Tl$_2$Au$_4$S$_3$ (Pmmn), Pb$_\text{Au}$ (site 2 of 2), site fraction 1/16 by mTASK -> calculated width of the largest electronic gap close to E$_F$ 1.562 eV, calculated gap between the highest occupied and lowest unoccupied levels 0.000 eV [measured: undoped Tl2Au4S3 (phase not stated): band gap = 1.63 eV (direct)]
Ca$_2$MnTaO$_6$ (P2$_1$/m) by HSE06 (remark: doubtful) -> calculated width of the largest electronic gap close to E$_F$ 1.774 eV
YBiO$_2$F$_2$ (P$\bar{4}$m2), V$_\text{F}^{0}$, periodic cell with 24 atoms by PBE0-1/3 (remark: doubtful) -> calculated width of the largest electronic gap close to E$_F$ 1.895 eV
Mg4Zn4S7Se (Pm), neutral S vacancy (site 2 of 7), 32-atom cell by r2SCAN -> calculated width of the largest electronic gap close to E$_F$ 1.649 eV, calculated gap between the highest occupied and lowest unoccupied levels 1.649 eV
Pb$_5$Zn$_5$Se$_8$Te$_2$ (P1) by r2SCAN -> calculated width of the largest electronic gap close to E$_F$ 1.045 eV, calculated gap between the highest occupied and lowest unoccupied levels 1.045 eV
β-Lu$_2$Si$_2$O$_7$, Ta$_\text{Lu}$, site fraction 1/6 by DSH -> calculated width of the largest electronic gap close to E$_F$ 4.747 eV, calculated gap between the highest occupied and lowest unoccupied levels 3.366 eV, net spin magnetization integrated over the cell 2 μB, maximum site-projected spin moment 1.093 μB [measured: undoped Lu2Si2O7 (C2/m): optical gap = 7.15 eV (10 K, exciton peak in synchrotron VUV luminescence excitation)]
CaRu$_2$O$_6$ (P$\bar{3}$1m), Ca$_\text{Ru}^{0}$, periodic cell with 27 atoms by HSE06 (remark: doubtful: the cells may be in different spin or electronic states, so their differences needn't come from the stated change) -> calculated width of the largest electronic gap close to E$_F$ 1.052 eV, calculated gap between the highest occupied and lowest unoccupied levels 1.052 eV
hexagonal LaBr$_3$ by evGW@r2SCAN -> calculated width of the largest electronic gap close to E$_F$ 6.761 eV, calculated gap between the highest occupied and lowest unoccupied levels 6.761 eV [measured: optical gap = 5.4 eV (10 K, synchrotron luminescence excitation spectra)]